Simulation summary

[r²SCAN] barium holmium oxide BaHo₂O₄ (Pnma) (remark: 4f levels left out): calculated least direct gap = 3.80 eV
[HSE] potassium bismuth oxide KBiO₂ (Cm): calculated least direct gap = 3.06 eV
[HSE] LuCu₃Se₂I₂ (R3m): calculated least direct gap = 1.83 eV, density = 6.37 g/cm³, energy above competing phases = 18 meV/atom
[HSE] niobium dioxide fluoride (Pma2): calculated least direct gap = 3.65 eV [experimental value: NbO2F (alloy, Pm-3m): band gap = 3.1 eV (diffuse reflectance)]
[HSE] Sn₄OSe₃ (Pmn2₁): calculated least direct gap = 1.11 eV
[HSE] SbOCl (C2/m): calculated least direct gap = 3.55 eV
[r2SCAN+rVV10] TlHg₂SbF₆ (P3̄1m): calculated least direct gap = 0.83 eV
[r²SCAN] lithium digermanate (C2/m): calculated least direct gap = 4.36 eV
[HSE] RbBa₃As₂H (Imm2): calculated least direct gap = 1.13 eV
[HSE] PdGeSe (P2₁3): calculated least direct gap = 0.65 eV
[HSE] thallium(I) perrhenate (Cmc2₁): calculated least direct gap = 4.48 eV
[HSE] strontium calcium cadmium arsenide SrCaCdAs₂ (Cmc2₁): calculated least direct gap = 1.35 eV, density = 4.81 g/cm³, energy above competing phases = -26 meV/atom
[rev-vdW-DF2] α-ZrNI (Pmmn): calculated least direct gap = 1.23 eV
[HSE] Si4OCl4 (Pm): calculated least direct gap = 2.07 eV
[HSE] In₂(NO₂)Cl₅ (C2): calculated least direct gap = 4.68 eV
[HSE] KPt₅(CN)₁₁ (C2): calculated least direct gap = 4.23 eV, calculated band gap with spin-orbit coupling = 3.88 eV